vdW-DF2 run on C6H2B2Cl2O4 (P-1, triclinic), under an applied pressure of 2 GPa finished: atomic volume = 11.9 Å3/atom; vs experimental value: C6H2B2Cl2O4 (P-1) at ambient pressure: volume = 13.04 Å³/atom (100 K, diffraction)
LDA run on NbNiNO (P4/nmm, tetragonal) finished: atomic volume = 9.0 Å3/atom
SCAN run on cubic NbCo2Sn finished: atomic volume = 14.6 Å3/atom; vs experimental value: volume = 14.56 Å³/atom (diffraction)
r²SCAN run on chalcopyrite CuBSe2, -4.5% isotropic strain within the (001) plane finished: atomic volume = 16.1 Å3/atom
HSE06 run on Mn4Fe3Ni (P-4m2) (remark: doubtful) finished: atomic volume = 14.2 Å3/atom
r2SCAN+rVV10 run on cobalt aluminum chloride (CoAlCl6) (C2/m, monoclinic) finished: atomic volume = 20.9 Å3/atom
BEEF-vdW run on Ga2Al2AsSb3 (Fmm2, orthorhombic) finished: atomic volume = 28.8 Å3/atom
PBEsol run on rutile WO2 (P42/mnm, tetragonal), -0.5% isotropic strain within the (100) plane finished: atomic volume = 10.9 Å3/atom; vs experimental value: unstrained WO2 (P21/c): volume = 11.09 Å³/atom (diffraction)